{"compound": "calcium rhodium silicide CaRh₂Si₂", "space_group": "I4/mmm, No. 139", "method": "DFT (PBEsol)", "mean atomic volume [Å³/atom]": 16.3}
{"compound": "FrHO", "space_group": "Cmc2₁, No. 36", "method": "DFT (PBEsol)", "mean atomic volume [Å³/atom]": 18.7}
{"compound": "Cu-Al compound Cu₄Al", "space_group": "P3̄m1, No. 164", "method": "MACE-MPA-0 (machine-learned potential)", "mean atomic volume [Å³/atom]": 12.6}
{"compound": "tantalum niobium carbide Ta₄NbC₄", "space_group": "I4/m, No. 87", "method": "DFT (PBEsol)", "mean atomic volume [Å³/atom]": 12.0}
{"compound": "strontium lead tin oxide SrPb₂SnO", "space_group": "P4/mmm, No. 123", "method": "DFT (PBEsol)", "mean atomic volume [Å³/atom]": 25.0}
{"compound": "La3NOS2", "space_group": "C2/m", "method": "MACE-MPA-0 (machine-learned potential)", "mean atomic volume [Å³/atom]": 23.2}
{"compound": "Sr₆AsPSb₂", "space_group": "Pmm2, No. 25", "method": "DFT (PBEsol)", "mean atomic volume [Å³/atom]": 33.9}
{"compound": "Ta-Mo-Co compound Ta₂MoCo", "space_group": "P4/mmm, No. 123", "method": "r2SCAN meta-GGA", "mean atomic volume [Å³/atom]": 15.4}
{"compound": "Sr-Zn-Hg-Al compound Sr₂ZnHg₂Al", "space_group": "P6̄m2, No. 187", "method": "AM05", "mean atomic volume [Å³/atom]": 25.6}
{"compound": "BaPd2Ga", "space_group": "P63/mmc", "method": "PET-OMat-S (machine-learned potential)", "mean atomic volume [Å³/atom]": 24.4}
{"compound": "Mn₆SiGeC₂", "space_group": "I4̄2m, No. 121", "method": "MACE-MPA-0 (machine-learned potential)", "mean atomic volume [Å³/atom]": 10.8}
{"compound": "Ba-Zn-Sn compound BaZnSn", "space_group": "P6₃/mmc, No. 194", "method": "r2SCAN meta-GGA", "mean atomic volume [Å³/atom]": 31.7, "experimental value": "volume 31.37 Å³/atom (diffraction)"}